## triclinic B3KS5 [P1]
r2SCAN+SOC results
volume per atom: 21 Å³ per atom

## orthorhombic Al3As2GaP2 [Pmm2], at 4.5 GPa
GFN1-xTB (tight binding) results
volume per atom: 21 Å³ per atom

## BaY2O2 [I4/mmm]
BLYP results
volume per atom: 29 Å³ per atom

## tetragonal Br4Cl2Cs2Te [I4/mmm]
DFT (LDA) results
volume per atom: 31 Å³ per atom

## SrRu2O6 [P-31m]
DFT-PBEsol results
volume per atom: 13 Å³ per atom

## orthorhombic ordered NbSe0.5S0.5 [Pmm2]
DFT-r2SCAN results
volume per atom: 17 Å³ per atom

## L10 PtV, ε_biax = +1% in the (001) plane
PET-OMat-S (machine-learned potential) results
volume per atom: 14 Å³ per atom
expt.: unstrained PtV (P4/mmm): volume 14.08 Å³/atom (diffraction)

## HfZrTi2Ta4Ge4 [Amm2]
r2SCAN+SOC results
volume per atom: 18 Å³ per atom

## RuCuAl2 [R3m]
DFT-PBEsol results
volume per atom: 14 Å³ per atom

## monoclinic CuInPd [C2/m]
DFT-PBEsol results
volume per atom: 15 Å³ per atom

## Ca2SrCl6 [P-62m]
DFT-HSE06 results
volume per atom: 24 Å³ per atom

## orthorhombic Ag2GeInSr [Imm2]
DFT-PBEsol results
volume per atom: 23 Å³ per atom